DFT results

At the Boltzmann equation in PET-MAD, on a structure that the potential relaxed and DFT didn't level, ZnBe31O32 (P-43m) (temperature: 300) shows an average κ_L at 300 K (MLIP, BTE) of 81.63 W/(m·K), a BTE-calculated κ_latt in the direction of easiest heat flow at 300 K (ML interatomic potential) of 81.63 W/(m·K), a κ_L along the lowest-κ direction at 300 K (MLIP, BTE) of 81.63 W/(m·K), a ratio of κ_L along the most conductive direction to that along the least conductive at 300 K (Boltzmann transport, ML interatomic potential) of 1.00, an isotopically pure mean κ_L at 300 K (MLIP, BTE) of 83.55 W/(m·K) and an average fractional linewidth Γ/ω at T = 300 K from the phonon BTE with an ML potential of 0.23 %.

At the DFT (r2SCAN) level, a (151)-oriented surface of Pb₅In₄Ca (No. 65) shows a work function φ of 3.84 eV.

At the DFT (r2SCAN) level, CsNaFe4As4 (P4/mmm) shows a crystallographic density D_x of 5.17 g/cc, an energy relative to competing phases of 37 meV atom⁻¹, an E_coh of 3.51 eV atom⁻¹ and a DOS(E_F) of 0.39 per eV per atom.

According to hybrid DFT (HSE06), chalcopyrite Ga₀.₅Al₀.₅As has a calculated E_g of 2.07 eV.

At the r2SCAN+rVV10 level, IrBeSbS₂ (No. 29) shows an incompressibility of 130 GPa.

According to MPB, on r2SCAN+rVV10 with the gap of HSE06, WB₂S₄ (No. 156) has a minimum pitch between two waveguides at 1310 nm of 1005 nm.

At the DFT (r2SCAN) level, GaCdSbS (No. 31) (temperature: 300) shows a lattice thermal conductivity along [001] at 300 K obtained by solving the BTE with r2SCAN force constants of 8.77 W/(m·K).

As measured, MoO3 (Pnma) has a volume of 12.69 Å³/atom (diffraction). According to r2SCAN+U, molybdenum(VI) oxide (No. 5) has a volume of 13.7 Å^3/atom.